Computed values

Task: estimate the vdW-DF-C09 result for Na3LaSe3 in R-3 (remark: doubtful: it includes the strain energy of another functional's geometry).
Answer: formation energy -1.46 eV per atom

Q: What does r2SCANh give for C34H28N4 in C2/m?
A: The calculated band gap is 1.55 eV.

Task: estimate the PET-OMat-S (machine-learned potential) result for Ni3IrY2 in R-3m (remark: without LO-TO splitting).
Answer: highest zone-center phonon frequency 255 cm⁻¹

Q: What does rVV10 give for C2H8CoN2O4Te2 in P21/c (at 8 GPa)?
A: The largest spin moment on one atom is 0.877 μB.

Q: What does DFT-PBEsol give for zircon-type YbAsO4 (uniaxially strained by +3% along [001], zero transverse strain) (remark: doubtful)?
A: The hole mass (harmonic mean over directions) is 2.688 m_e.

Q: What does DFT-r2SCAN give for HfFeMg4 in F-43m (remark: not the ground state)?
A: The volume is 20.0 Å³ per atom.

Q: What does DFT-r2SCAN give for Al3Cu2Zn in P4/mmm?
A: The density of states within about 0.2 eV of the Fermi level is 0.270 states/eV per atom.

Task: estimate the PET-OMAD-S (machine-learned potential) result for CdMo2C in R3m.
Answer: lowest optical phonon at the zone centre (negative if imaginary) 74.02 cm⁻¹

Task: estimate the PET-OMat-S (machine-learned potential) result for CuPd in Pnma.
Answer: energy relative to the CsCl type structure 22.75 meV/atom

Q: What does OFR2 give for Cu3Pt in Pmm2?
A: The volume is 12.5 Å³ per atom.

Q: What does DFT-HSE06 give for BiTl4Hg4Cs4Sb3 in R3m (using the Cs4Na4Tl4BiSb3 cell parameters)?
A: The calculated band gap is 0.00 eV.

Q: What does PET-OMat-S (machine-learned potential) give for NiY2Ge3 in P6/mmm?
A: The formation energy is -0.76 eV per atom.

Task: estimate the rev-vdW-DF2 result for InLaSe3 in R3m.
Answer: elastic constant C13 19.03 GPa, elastic constant C33 43.42 GPa, elastic constant C44 11.61 GPa and Poisson's ratio (Hill average) 0.306

Task: estimate the rev-vdW-DF2 result for NbOI2 in C2/m.
Answer: formation energy -1.61 eV per atom

In the lab, IrV (P4/mmm) shows a volume of 14.00 Å³/atom (diffraction).
Q: What does DFT-PBEsol give for L10 IrV?
A: The volume is 13.5 Å³ per atom.

Task: estimate the SevenNet-0 (machine-learned potential) result for Pd7Ta in Fm-3m.
Answer: shear modulus (Hill average) 52.65 GPa, Young's modulus (Hill average) 144.4 GPa, elastic constant C11 225.5 GPa, elastic constant C12 167.2 GPa, elastic constant C44 78.11 GPa and Poisson's ratio (Hill average) 0.371